Formula  Symmetry  System  Functional  Result  experimental value
triclinic C14H14N4O4  P-1  +1.5% biaxial strain in the (001) plane  r²SCAN+D3(BJ)  V/N 9.2 Å³/atom  unstrained C14H14N4O4 (P-1): volume = 9.93 Å³/atom (298 K, diffraction)
hexagonal NbTa2N3  P-6  -0.75% biaxial strain in the (0001) plane  r2SCAN  out-of-plane strain normal to (0001) 0.384 %  -